DFT results

[DFT-r2SCAN] CsInTlBi (R3m), with the lattice vectors of CsLiTlBi: electron band mass = 0.12 m₀
[DFT-r2SCAN] Hf₂Ni₃CuAl₂ (P3m1), P = 6 GPa: ΔV/V = -3.326 %
[HSE06@PBE] KCdGeO3F (P-6m2), on the lattice of KSrGeO3F: theoretical bandgap energy = 2.15 eV
[MACE-MPA-0 (machine-learned potential)] Mn₃Al₃SiGe₂ (Aem2): incompressibility = 123 GPa
[DFT (LDA)] CaMgCo₄ (F4̄3m): mean atomic volume = 13.3 Å³ per atom
[GW (G0W0@HSE06)] YSc3AlN5 (Imm2): E_onset (α = 10 μm⁻¹) = 2.590 eV, R(589 nm) = 25.78 %, real part of the complex refractive index at 589 nm = 3.052, extinction coefficient at 589 nm = 0.177, real part of the complex refractive index at 193 nm = 2.650, extinction coefficient at 193 nm = 1.359
[rVV10] C₉H₅N (P1̄), P = 0.5 GPa (remark: doubtful: the cell isn't fully relaxed): mean atomic volume = 10.4 Å³ per atom; vs experimental value: C9H5N (P-1) at ambient pressure: volume 11.28 Å³/atom (120 K, diffraction)
[DFT-r2SCAN] Mg4ZnTe5 (R-3m): E_onset (α = 10 μm⁻¹) = 2.307 eV, R(589 nm) = 32.58 %, real part of the complex refractive index at 589 nm = 3.650, extinction coefficient at 589 nm = 0.180, real part of the complex refractive index at 193 nm = 1.696, extinction coefficient at 193 nm = 2.634
[DFT-HSE06] Ti₂CoNiSi₂ (R3m), biaxially strained by +3% in the (0001) plane: theoretical bandgap energy = 0.00 eV
[BEEF-vdW] Mn4AgC2As (P-6m2): mean atomic volume = 11.9 Å³ per atom
[SCAN+rVV10] TaMoSi₃C₅ (P3m1) (remark: doubtful: the average over energy may be far from the value at the Fermi level itself, and can even change the other way): DOS within ~0.2 eV of EF = 0.293 states/eV per atom
[DFT (LDA)] Co₇Pt (Fmm2) (remark: doubtful: it includes the strain energy of another functional's geometry): ΔHf = 0.00 eV/atom
[DFT-r2SCAN] In₅C₃N (P6₃mc), biaxially strained by +1.5% in the (101̄0) plane: lattice parameter c = 25.72 angstrom, density = 6.749 g/cm³, average nearest-neighbour interatomic distance = 2.204 angstrom, shortest In–neighbor distance in the first coordination shell = 2.151 angstrom, largest In–ligand distance in the first coordination shell = 2.507 angstrom, out-of-plane strain normal to (101̄0) = -1.182 %
[rev-vdW-DF2] AsSb (C2/m): DOS within ~0.2 eV of EF = 0.077 states/eV per atom
[MACE-MPA-0 (machine-learned potential)] NaLaZr2O6 (R3): ΔHf = -3.29 eV/atom
[OFR2] ordered Ta₀.₁₂₅Nb₀.₈₇₅ (I4/mmm): theoretical bandgap energy = 0.00 eV
[DFT-HSE06] In₂Ga₃Al₃As₈ (P3m1), ordered, space group P3m1, 20% unlike pairs: theoretical bandgap energy = 1.15 eV
[DFT-r2SCAN] Sc₂TiO (P6₃/mmc), biaxially strained by +2% in the (0001) plane: DOS within ~0.2 eV of EF = 0.805 states/eV per atom, E(ε) − E(0) = 10.05 meV/atom, mean in-plane normal stress in the tension-positive convention = 5.061 GPa
[rev-vdW-DF2] Ga4Se3S (P63mc), -1.2% uniaxial strain along [1-100]: orientationally averaged effective hole mass (harmonic average) = 0.259 m₀, E(ε) − E(0) = 1.038 meV/atom, applied uniaxial stress (σ > 0 for tension) = -1.062 GPa
[rVV10] CaPt₂GeSi (P4/nmm): ΔHf = -0.82 eV/atom
[mBJ] C2H6Hg (P21/c): theoretical direct band gap = 5.599 eV
[DFT-PBEsol] HfZrSn₂As₂ (P4mm): mean atomic volume = 21.0 Å³ per atom
[DFT-PBEsol] BaSrSbI (R3m): theoretical direct band gap = 1.101 eV
[r2SCAN+D3(BJ)] Hf₂NbSe₂Te₄ (P3m1), biaxially strained by +3% in the (0001) plane: DOS within ~0.2 eV of EF = 0.382 states/eV per atom, E(ε) − E(0) = 15.10 meV/atom, mean in-plane normal stress in the tension-positive convention = 3.048 GPa
[DFT-HSE06] AlB₄As₅ (Imm2) (remark: doubtful: it includes the strain energy of another functional's geometry): ΔHf = -0.10 eV/atom
[DFT (LDA)] Cs₄RbCuSb₂ (R3̄m), +2% [11̄00] uniaxial strain, lateral dimensions fixed (remark: doubtful: the gap is so narrow that the bands may be inverted): electron band mass = 0.16 m₀
[HSE06+D3] O (oxygen) (P4₂/mnm), P = 1.5 GPa: magnetic moment per atom = 1.00 μB/atom
[sX-LDA] rock-salt indium(III) phosphide: DOS within ~0.2 eV of EF = 0.452 states/eV per atom, average vF = 8.100 10⁵ m/s
[DFT-PBEsol] SnGe₁₀C₃ (Imm2): ΔHf = 0.65 eV/atom
[DFT-PBEsol] MnFe (Pm3̄m): mean atomic volume = 10.7 Å³ per atom
[mBEEF] isoferroplatinum (FePt₃), under uniaxial strain of -0.8% in the [111] direction (remark: not the ground state): DOS within ~0.2 eV of EF = 0.832 states/eV per atom, average vF = 4.142 10⁵ m/s, spin polarization around the Fermi energy = -21.47 %, highest spin moment of any atom = 3.488 Bohr magnetons, E(ε) − E(0) = 0.841 meV/atom, applied uniaxial stress (σ > 0 for tension) = -2.449 GPa; vs experimental value: unstrained FePt3 (Cu3Au type, Pm-3m): ordered moment 3.3 μB (for Fe, atomically ordered, neutron diffraction)
[DFT-HSE06] MgMnZn₂N (P4/mmm), with the lattice vectors of MgMnNi₂N: magnetic moment per atom = 0.57 μB/atom